With rVV10, we obtain for GeTe2 (germanium ditelluride) (space group P2_1/c, #14) (under an applied pressure of 6 GPa) a volume of 27.9 Å³ per atom.

Calculations on Ti2Pt2InBi (space group I-42d, #122) with PBEsol yield a volume of 20.1 Å³ per atom.

With r2SCAN+D3(BJ), we obtain for MgAgAl (space group Cmcm, #63) (lattice parameters set to MgCuAl values) a density of states within about 0.2 eV of the Fermi level of 0.263 states/eV per atom.

With r2SCAN, we obtain for Ga3Al3P2As4 (space group P3m1, #156) an electron effective mass of 0.18 electron masses.

Calculations on Ga2SeTe2 (space group Cc) with sX-LDA yield a theoretical smallest direct gap of 1.715 eV. Measurements on Ga2SeTe2 (defect zincblende with ordered vacancy planes, F-43m) find a band gap of 1.22 eV (optical transmission and reflectance).

Calculations on In3Si2Bi2 (space group C2/m) with PBEsol yield a density of states within about 0.2 eV of the Fermi level of 0.364 states/eV per atom, a shear modulus (Hill average) of 10.05 GPa, a Young's modulus (Hill average) of 27.82 GPa, a Poisson's ratio (Hill average) of 0.385, a longitudinal speed of sound in a polycrystal of 2.688 km/s and a transverse speed of sound in a polycrystal of 1.163 km/s.

Calculations on PtSeTe (space group C2/m, #12) (sheared by +2.25% between the [010] and [001] axes) with LDA yield a density of states within about 0.2 eV of the Fermi level of 0.395 states/eV per atom, an energy relative to the unstrained cell of 1.959 meV/atom and a shear stress of 1.265 GPa.

With PET-OMat-S (machine-learned potential), we obtain for NaAg2BiBr3Cl3 (space group P1, #1) a bulk modulus of 17 GPa.

With HSE06, we obtain for Y2CS (space group P6_3/mmc, #194) an elastic constant C13 of 50.70 GPa, an elastic constant C33 of 240.8 GPa, an elastic constant C44 of 72.41 GPa, a Poisson's ratio (Hill average) of 0.215, a longitudinal speed of sound in a polycrystal of 6.691 km/s and a transverse speed of sound in a polycrystal of 4.031 km/s.

With HSE06, we obtain for CdZnSe2 (space group Pmc21) a theoretical smallest direct gap of 1.883 eV. In experiments on CdZnSe2 (alloy, F-43m), the band gap is 2.1 eV (experimental value quoted from Adachi's 2009 compilation).

With HSE06, we obtain for Na2PtS2 (space group Immm, #71) a theoretical smallest direct gap of 2.679 eV and a hole mass (harmonic mean over directions) of 1.043 m_e.

With PBEsol, we obtain for B4AsP3 (space group Cm, #8) an electron effective mass of 0.34 electron masses.

With r2SCAN, we obtain for Co4Si3Ge5 (space group P-43m) a density of 6.861 g/cm³, a mean distance to the nearest neighbour of 2.364 Å, a lattice constant a of 5.488 Å, a mean distance from Si to its 4 nearest neighbours of 2.364 Å and a mean distance from Ge to its 4 nearest neighbours of 2.384 Å.

Calculations on ordered Zr0.25Ti0.75S2 (space group R-3m, #166) with PBEsol yield a volume of 19.6 Å³ per atom.

Calculations on chalcopyrite Ga0.5Al0.5N with PET-OMat-S (machine-learned potential) yield a mean lattice thermal conductivity at 300 K of 81.40 W/(m K), a lattice thermal conductivity across the c axis at 300 K of 80.17 W/(m K), a lattice thermal conductivity along the c axis at 300 K of 83.87 W/(m K) and a mean lattice thermal conductivity at 300 K with a single isotope of each element of 85.41 W/(m K).

With r2SCAN+D3(BJ), we obtain for ordered ZrTe0.5Se0.5 (space group Imma, #74) a volume of 23.5 Å³ per atom.